Calculated properties

In2NiPdZn2Zr2 in P-4m2, No. 115 by r²SCAN (remark: without LO-TO splitting) -> ω_max(Γ) 224 cm-1
AuI2Rb3 in I4/mmm, No. 139 by DFT-LDA (remark: without LO-TO splitting) -> ω_max(Γ) 98 cm-1
BiIn2LaTe4 in P2/m, No. 10, under biaxial strain of +2.4% in the (001) plane by SevenNet-l3i5 (machine-learned potential) (remark: without LO-TO splitting) -> ω_max(Γ) 106 cm-1
AuLiNb in Cmme, No. 67, under 12 GPa pressure by PET-OMat-S (machine-learned potential) (remark: without LO-TO splitting) -> ω_max(Γ) 506 cm-1
AgAuNi2 in Fm-3m, No. 225, using the Ni2AuSn cell parameters by GGA-PBEsol (remark: without LO-TO splitting) -> ω_max(Γ) 195 cm-1
MoPtTi2 in Fm-3m, No. 225, using the Hf2MoPt cell parameters by SevenNet-l3i5 (machine-learned potential) (remark: without LO-TO splitting) -> ω_max(Γ) 164 cm-1
rhombohedral trinickel disulphide by HSE (remark: without LO-TO splitting) -> ω_max(Γ) 351 cm-1 [lab value: highest zone-centre phonon 351 cm⁻¹ (Raman)]
AgO2Y in C2/m, No. 12 by MACE-MPA-0 (machine-learned potential) (remark: without LO-TO splitting) -> ω_max(Γ) 542 cm-1
FeIr2Mg3 in P4/mmm, No. 123 by MACE-MPA-0 (machine-learned potential) (remark: not the ground state; without LO-TO splitting) -> ω_max(Γ) 323 cm-1
CuLaSi in P63/mmc, No. 194, -3% [11-20] uniaxial strain by GGA-PBEsol (remark: without LO-TO splitting) -> ω_max(Γ) 311 cm-1
hafnium(IV) selenide in R-3m, No. 166 by optB88-vdW (remark: without LO-TO splitting) -> ω_max(Γ) 211 cm-1
Cd3SnTe4 in I-42m, No. 121 by DFT-LDA (remark: without LO-TO splitting) -> ω_max(Γ) 155 cm-1
SSe2Si2Te in Cm, No. 8 by DFT-LDA (remark: without LO-TO splitting) -> ω_max(Γ) 541 cm-1
GaInPSb in Pmm2, No. 25, -1.5% [100] uniaxial strain by CHGNet 0.3.0 (machine-learned potential) (remark: doubtful: it relaxed to a cell whose proportions differ from the given one's by over 8%; without LO-TO splitting) -> ω_max(Γ) 252 cm-1
β-copper aluminum dioxide by r²SCAN (remark: without LO-TO splitting) -> ω_max(Γ) 830 cm-1 [lab value: CuAlO2 (delafossite, R-3m): highest zone-centre phonon 767 cm⁻¹ (powder, Raman spectroscopy)]
Al2As3In3P2 in R3m, No. 160 by GGA-PBEsol (remark: without LO-TO splitting) -> ω_max(Γ) 377 cm-1
B2VW in Amm2, No. 38, under 10 GPa pressure by HSE (remark: without LO-TO splitting) -> ω_max(Γ) 749 cm-1
Ba3La in Pmm2 by HSE (remark: without LO-TO splitting) -> ω_max(Γ) 85 cm-1
Hf2NSc in P63/mmc, No. 194 by PET-OMAD-S (machine-learned potential) (remark: without LO-TO splitting) -> ω_max(Γ) 502 cm-1
AlGa3P3Sb in Pm, No. 6 by MACE-MPA-0 (machine-learned potential) (remark: without LO-TO splitting) -> ω_max(Γ) 379 cm-1
Cl6Na2PbSn in R3, No. 146, -1% [0001] uniaxial strain by GGA-PBEsol (remark: without LO-TO splitting) -> ω_max(Γ) 227 cm-1
BiOS2Sb in P4/nmm, No. 129, under biaxial strain of -1.5% in the (001) plane by r²SCAN+D3(BJ) (remark: without LO-TO splitting) -> ω_max(Γ) 510 cm-1
Ti2Co3Al in R-3m, on the lattice of Sc2Co3Al by PET-OMat-S (machine-learned potential) (remark: without LO-TO splitting) -> ω_max(Γ) 436 cm-1
BiLi2O4Sb in P2/m, No. 10 by r²SCAN (remark: without LO-TO splitting) -> ω_max(Γ) 443 cm-1
ClLi4N in R-3m, No. 166, under biaxial strain of -1% in the (0001) plane by GGA-PBEsol (remark: without LO-TO splitting) -> ω_max(Γ) 614 cm-1
galena (lead monosulfide), under +4.5% shear between [110] and [001] by DFT-LDA (remark: without LO-TO splitting) -> ω_max(Γ) 88 cm-1 [lab value: unstrained PbS (Fm-3m): highest zone-centre phonon 65.04 cm⁻¹ (300 K, zone-centre TO phonon)]
AgCuGa2O4 in P-6m2, No. 187, under 3 GPa pressure by GGA-PBEsol (remark: without LO-TO splitting) -> ω_max(Γ) 742 cm-1
CuGe3Sr in I4mm, No. 107, using the SrPtGe3 cell parameters by GGA-PBEsol (remark: without LO-TO splitting) -> ω_max(Γ) 209 cm-1
Ga3Y in Pm-3m, No. 221 by PET-OMAD-S (machine-learned potential) (remark: without LO-TO splitting) -> ω_max(Γ) 203 cm-1
Cl5Cs2ISn2 in Amm2, No. 38, under biaxial strain of +1% in the (001) plane by HSE (remark: without LO-TO splitting) -> ω_max(Γ) 263 cm-1
Ta3ZrC4 in Pmmm by HSE (remark: without LO-TO splitting) -> ω_max(Γ) 696 cm-1
NbVRuC in P-6m2 by GGA-PBEsol (remark: without LO-TO splitting) -> ω_max(Γ) 674 cm-1